DFT results

Within r2SCAN+D3(BJ), Si₂Sb₂TeSe₅ (P1) is found to have a formation energy of -0.33 eV per atom.
Within rVV10, Nb₃S₂ (I4/mmm) is found to have a volume of 18.2 Å³ per atom.
RbCdYF₆ (P312) was studied in GGA-PBEsol, where its bulk modulus equals 25 GPa.
Within GGA-PBEsol, Ca2MgCrO6 (I4/m) is found to have a volume of 10.6 Å³ per atom.
Within HSE, HfRh₄Zn₂Ga (P4/mmm) is found to have a lowest optical phonon at the zone centre (negative if imaginary) of 117.1 cm⁻¹.
Within BEEF-vdW, Ta6C5 (C2/m) (-1% biaxial strain in the (001) plane) is found to have a density of states within about 0.4 eV of the Fermi level of 0.326 states/eV per atom, an energy relative to the unstrained cell of 3.901 meV/atom and a mean in-plane stress, positive in tension of -5.252 GPa.
Within GGA-PBEsol, KZrF₅ (Immm) (biaxially strained by -0.5% in the (001) plane) is found to have an energy relative to the unstrained cell of 0.334 meV/atom and a mean in-plane stress, positive in tension of -0.538 GPa.
Within HSEsol, Nb₃Mo (P4/mmm) is found to have a density of states within about 0.4 eV of the Fermi level of 0.961 states/eV per atom.
Within GGA-PBEsol, TiMoN (P4/nmm) is found to have a density of states within about 0.2 eV of the Fermi level of 0.617 states/eV per atom, a shear modulus (Hill average) of 127.5 GPa, a Young's modulus (Hill average) of 329.4 GPa, an elastic constant C11 of 439.5 GPa, an elastic constant C12 of 119.8 GPa and an elastic constant C13 of 199.6 GPa.
WSn₂ (I4/mcm) was studied in HSE, where its theoretical band gap equals 0.00 eV.
K₃HCl₂ (P3̄m1) (-1.5% strain applied along the [112̄0] axis) was studied in GGA-PBEsol, where its theoretical band gap equals 3.53 eV.
Within vdW-DF-C09, L12 Pt₃Sn (biaxially strained by +1% in the (111) plane) is found to have a volume of 16.5 Å³ per atom. Measurements on unstrained Pt3Sn (Pm-3m) find a volume of 16.00 Å³/atom (diffraction).
RbC (P-62m) was studied in DFT-LDA, where its volume equals 24.6 Å³ per atom.
MgZn₂O₃ (Immm) was studied in PBEsol+SOC, where its theoretical band gap equals 1.65 eV. In the lab, MgZn2O3 (alloy, P63mc) shows a band gap of 3.99 eV (film, optical transmission).
Within MS-PBEl, W₈AlC₃ (P422) is found to have a formation energy of 0.45 eV per atom.
Ga₃VO₇ (R3m) (biaxially strained by +1% in the (112̄0) plane) was studied in HSE, where its theoretical smallest direct gap equals 4.994 eV.
Within HSE, OsGaOCl₄ (C2/m) is found to have a density of states within about 0.2 eV of the Fermi level of 0.272 states/eV per atom.
thallium tantalum selenide (I4̄3m) was studied in PET-OMat-S (machine-learned potential), where its volume equals 32.9 Å³ per atom.
Within HISS, InGaAs2 (Cm) (-0.75% biaxial strain in the (001) plane) is found to have a theoretical band gap of 1.14 eV. Measurements on Ga0.5In0.5As (alloy) find a band gap of 0.8 eV (polycrystal, 100 K, direct, n = 5e16 to 2.5e18 cm-3, photoconductivity).
YAlV2O8 (I-4) was studied in r²SCAN, where its volume equals 10.5 Å³ per atom.
Within r2SCAN+SOC, Sc₂HfTe₄ (Cmmm) is found to have a density of states within about 0.2 eV of the Fermi level of 0.599 states/eV per atom.
Within optB88-vdW, Ge2BiInTe5 (Cm) is found to have an electron effective mass of 0.37 electron masses.
Within r²SCAN, Si₂GeSSe₅ (P3m1) is found to have a hole mass (harmonic mean over directions) of 0.394 m_e.
TbRu2B2 (I4/mmm) was studied in PBEsol+DMFT, where its largest lasting moment of a d shell in the paramagnet equals 0.103 μB, its largest instantaneous moment of a d shell equals 1.493 μB and its mass enhancement of the quasiparticles equals 1.100.